## Si4SnGe3 [P-43m]
DFT-r2SCAN results
largest normal-mode wavenumber at the simulation cell's Brillouin-zone center: 406.9 1/cm
ΔH<sub>mix</sub> relative to SiGe (F-43m) and SiSn (F-43m): 33.52 meV atom⁻¹

## Mg2SiGeN4 [Pc]
DFT-PBEsol results
m<sub>e</sub>*: 0.30 m_0

## ReWMoTiS<sub>8</sub> [Pmm2]
PBE+D3(BJ) results
average bond length from W to its 6 closest atoms: 2.415 Å

## ordered Na<sub>0.5</sub>Li<sub>0.5</sub>AlO<sub>2</sub> [C2/m]
DFT-r2SCAN results
remark: doubtful: it includes the strain energy of another functional's geometry
E<sub>f</sub>: -2.91 eV/atom

## (10-10) Pb<sub>2</sub>K<sub>2</sub>Si<sub>2</sub>O<sub>7</sub> surface [P-3], 9.9 Å film
HSE06+D3(BJ) results
CBM depth below vacuum: 1.13 eV

## (100) WTa surface [Cmmm], 9.7 Å film
PET-MAD-S 1.6 (machine-learned potential) results
E<sub>surf</sub>: 3.51 J m-2

## AlPt, (001) slab, about 7 Å thick, with Ge for the outermost Al
DFT (LDA) results
N(E) within ~0.2 eV of E<sub>F</sub>: 0.383 states/eV per atom

## Al<sub>3</sub>Nb<sub>2</sub>Hf<sub>3</sub> [P6<sub>3</sub>/mcm], scandium incorporated on the niobium sublattice, 12.5% Sc
DFT-r2SCAN results
N(E) within ~0.4 eV of E<sub>F</sub>: 0.698 states/eV per atom

## PbZrSi<sub>3</sub>Ge<sub>5</sub> [Imm2]
DFT-PBEsol results
calculated band-gap energy: 0.00 eV

## Al2NP [P3m1], (11-20) surface, 5.2 Å film
DFT-r2SCAN results
IP: 5.57 eV

## (11-20) WC-type TaC surface, 4.5 Å film
DFT (LDA) results
remark: doubtful: it includes the strain energy of another functional's geometry
E<sub>surf</sub>: 3.03 J m-2
lab value: TaC (phase not stated): mean surface energy 1.29 J/m² (1373 K)

## Mo2SSe3 [P3m1], neutral Mo vacancy (next to 6 Se), 24-atom cell, from the pure elements
DFT (LDA) results
remark: doubtful: it includes the strain energy of another functional's geometry
formation energy E<sub>f</sub>: 5.27 eV

## Li2Ga [Cmcm], (010) surface, 9.4 Å film
SCAN results
remark: doubtful
N(E) within ~0.2 eV of E<sub>F</sub>: 0.432 states/eV per atom

## Sb<sub>2</sub>Se<sub>3</sub> [Pnma], two-dimensional (2D) nanosheet, 2 layers
rSCAN results
remark: doubtful
m<sub>e</sub>*: 0.20 m_0

## Sr2AgAuBi2 [P-6m2], (11-20) surface, 4.9 Å film
DFT-PBE results
calculated band-gap energy: 0.58 eV

## ordered BiSb<sub>3</sub>Se<sub>0.5</sub>S<sub>5.5</sub> [Pm]
rev-vdW-DF2 results
volume per atom: 25.0 Å3/atom

## Ga<sub>2</sub>S<sub>3</sub> [R-3]
HSE06@PBE results
calculated lowest direct bandgap: 1.561 eV
lab value: Ga2S3 (monoclinic, Cc): band gap 3.05 eV (single crystal, 300 K, thermoreflectance)

## Zn<sub>2</sub>RuLi [Fm-3m], neutral ruthenium-on-lithium antisite, 32-atom cell, from the pure elements
r2SCAN+SOC results
formation energy E<sub>f</sub>: 0.73 eV

## (001) Li<sub>4</sub>NF surface [I4<sub>1</sub>/a], 9.8 Å film
DFT-PBEsol results
CBM depth below vacuum: 1.47 eV

## (11-20) AlB2-type Ga<sub>2</sub>Dy surface, 4.3 Å film
DFT-PBE results
net magnetic moment μ: 1.53 μB/atom

## GeSb<sub>2</sub>Te<sub>4</sub> [R3m]
DFT-HSE06 results
remark: doubtful: the step to a band edge, which was taken from another method's bands, may not hold here
calculated band-gap energy: 0.31 eV

## ordered In<sub>0.25</sub>Al<sub>0.75</sub>As<sub>0.25</sub>Sb<sub>0.75</sub> [R3m], cadmium incorporated on the indium sublattice, 1 in 4
vdW-DF2 results
remark: doubtful
net μ<sub>spin</sub> per cell: 0.000 Bohr magnetons
largest on-site spin moment: 0.000 Bohr magnetons

## VMoS<sub>4</sub> [P-6m2], neutral vacant vanadium site, 24-atom cell
PBE+D3(BJ) results
average outward breathing displacement of the defect's nearest neighbours: 0.074 Å
maximum atomic displacement in the host lattice: 0.088 Å

## (0001) α-quartz SiO<sub>2</sub> surface, 7.3 Å film
HSE06@PBE results
IP: 9.87 eV
lab value: SiO2 (amorphous): ionisation energy 9.4 eV